formula, space group, system, measured, functional, volume per atom [Å³ per atom]
LaTiSi, "P4/nmm, No. 129", -, -, GGA-PBEsol, 22
Al4NP2As, "Pmm2, No. 25", under uniaxial strain of -0.5% in the [001] direction, -, DFT-LDA, 17
FrK2H3, "P-3m1, No. 164", -, -, r²SCAN, 26
LiGeP, R3m, -, -, r²SCAN, 19
CsBeBrCl2, "Cc, No. 9", under uniaxial strain of -1.2% in the [100] direction, -, GGA-PBEsol, 31
LaRu2Si2N, "I4/mmm, No. 139", -, -, PET-OMat-S (machine-learned potential), 16
YAlO3, P21/m, -, YAlO3 (P63/mmc): volume 12.34 Å³/atom (diffraction), DFT-LDA, 13
HfMoSi2C4, "P3m1, No. 156", (0001)-plane biaxial strain: +2%, -, GGA-PBEsol, 13
Cu2GeTe3, Imm2, -2% biaxial strain in the (010) plane, -, r²SCAN, 26
Cs2NaLiTeSe, "I212121, No. 24", -, -, PBEsol+D3(BJ), 32
ordered PtCd0.5Zn0.5, "P4/mmm, No. 123", -, volume 15.22 Å³/atom (diffraction), r²SCAN, 16
YZrCu2Ga2, P-6m2, -, -, r²SCAN-L, 18
BaSrSb, "P4/nmm, No. 129", -, -, r²SCAN, 41
CsPSSe2, "Immm, No. 71", under uniaxial strain of +0.8% in the [100] direction, -, GGA-PBEsol, 32
K5H4F, "R-3m, No. 166", -, -, HSE, 22
Ba4H4At3Cl, "I4mm, No. 107", -, -, optB88-vdW, 30